r2SCAN gives rock-salt HfN (space group Fm-3m) a mean density of states in a window of roughly ±0.2 eV centred on EF of 0.291 states/eV per atom and an average band velocity magnitude at EF of 11.27 10⁵ m/s. PBE predicts that monoclinic Ag2CdSn (010) (space group P2_1/m) (slab thickness = 7.2 Å) (remark: doubtful) has a mean density of states in a window of roughly ±0.2 eV centred on EF of 0.424 states/eV per atom. HSEsol gives monoclinic GeHfSiO6 (space group P2) a calculated bandgap of 6.2 eV. PBEsol predicts that monoclinic Sn3Si5 (space group Pm) (remark: doubtful: it includes the strain energy of another functional's geometry) has an E_form of 0.1 eV per atom. PET-OMAD-S+D3(BJ) (machine-learned potential) gives the (001) surface of InGaAlN3 (space group P21) (4.9 Å film) an E_surf of 2.4 J m⁻². r2SCAN gives Au at the Ni position (AuNi) in rhombohedral Ni3C (space group R-3c) (1 in every 24 substituted) a mean density of states in a window of roughly ±0.4 eV centred on EF of 0.538 states/eV per atom. PBEsol gives rhombohedral MgZnSe2 (11-20) (space group R3m) (slab thickness = 6.1 Å) an electron affinity (EA) of 3.6 eV. HSE06@PBE gives Janus SnSSe (space group P3m1) a calculated bandgap of 1.4 eV. As measured, SnSSe (alloy, P-3m1) has a band gap of 1.59 eV (nanostructure, diffuse reflectance). LDA gives a neutral Ta vacancy in Li2TaNbO6 (space group R3) (40-atom cell) a net magnetic moment of the simulation cell (spin only) of 5 Bohr magnetons and a maximum local spin moment of 0.994 Bohr magnetons. LDA gives CsMn2P2 (space group I4/mmm) a magnetic moment per atom of 0.7 Bohr magnetons per atom. PBE predicts that orthorhombic HfZr2CN2 (001) (space group Immm) (slab thickness = 19.6 Å) has a mean NN distance of 2.253 Å, an extent of the slab's atomic coordinates along the surface normal of 17.76 Å and a shortest nearest-neighbor distance of 2.160 Å. PBEsol predicts that LaSi2TaO8 (space group I-4m2) has a bulk modulus K of 195 GPa. WC gives an atomically thin sheet of α-PtO2 (space group P-3m1) (layer count 2) an IP of 7.2 eV. LDA predicts that monoclinic TlBS3 (010) (space group P2_1/c) (slab thickness = 17.6 Å) has an electron affinity (EA) of 3.3 eV. revPBE predicts that the (110) surface of AgPb (space group Pm-3m) (7.8 Å film) (remark: doubtful: it includes the strain energy of another functional's geometry) has an E_surf of 0.3 J m⁻². PET-OMAD-S (machine-learned potential) predicts that the (110) surface of B2 RuTi (space group Pm-3m) (12.9 Å film) has an E_surf of 2.6 J m⁻². PBEsol gives orthorhombic HfTa2Ge6 (space group C222) a mean density of states in a window of roughly ±0.2 eV centred on EF of 0.245 states/eV per atom. PBE predicts that monoclinic Cr3Te4 (001) (slab thickness = 12.3 Å) has a mean NN distance of 2.673 Å, an extent of the slab's atomic coordinates along the surface normal of 11.47 Å and a shortest nearest-neighbor distance of 2.577 Å. Stillinger-Weber (force field) predicts that monoclinic Zn4S2SeTe (space group Cm) has a lowest optical phonon frequency at Γ (imaginary shown as negative) of 80.30 1/cm. PBE+D3(BJ) predicts that a neutral vacancy on the Se sublattice (VSe) (next to 3 In) in hexagonal InGaSe2 (space group P-6m2) (32-atom simulation cell, with respect to the elemental phases) has a formation energy of 2.0 eV. PBEsol predicts that cubic Cs2TeI6 (111) (space group Fm-3m) (slab thickness = 6.7 Å) has an electron affinity (EA) of 4.2 eV. HSE06@PBE gives monoclinic GeSi2N4 (010) (space group P2_1/m) (slab thickness = 5.9 Å) an electron affinity (EA) of 4.2 eV. r2SCAN predicts that hexagonal Cu3Sn (space group P6_3/mmc) has a cell length a of 5.522 Å and a lattice parameter c of 4.255 Å. PBEsol gives an atomically thin sheet of Mo4TeSeS6 (remark: doubtful) an IP of 5.4 eV. PBE gives a neutral vacancy on the Ga sublattice (VGa) (2-fold site) in tetragonal RuGa3 (space group P4_2/mnm) (32-atom supercell, Ru-rich conditions) (remark: doubtful: it includes the strain energy of another functional's geometry) a formation energy of 1.8 eV. PBE+D3(BJ) gives monoclinic Cd3HgZnTe5 (010) (space group Cm) (slab thickness = 6.8 Å) an electron affinity (EA) of 3.7 eV. r2SCAN predicts that wurtzite SiGe (10-10) (10.3 Å thick hydrogen-passivated film) has an IP of 4.6 eV. LDA gives an atomically thin sheet of monoclinic MnPS3 (space group C2/m) (layer count 2) (remark: not the ground state) a magnetic moment per atom of 1.0 Bohr magnetons per atom. PET-OMat-S (machine-learned potential) predicts that clausthalite (PbSe) has a volume per atom of 30 Å³/atom. In experiments on it, the volume is 28.71 Å³/atom (diffraction). r2SCAN predicts that hexagonal PdSe (11-20) (space group P6_3/mmc) (slab thickness = 7.6 Å) has an E_surf of 0.5 J m⁻². PET-OMAD-S (machine-learned potential) predicts that orthorhombic InB2Sb3 (100) (space group Imm2) (slab thickness = 3.9 Å) has an E_surf of 0.6 J m⁻². HSE06@PBE gives orthorhombic Ge2SSe (space group Pmc2_1) a calculated Eg (direct) of 1.717 eV. As measured, Ge2SSe (alloy, Pnma) has a smallest direct gap of 1.38 eV (polarised absorption and photoreflectance).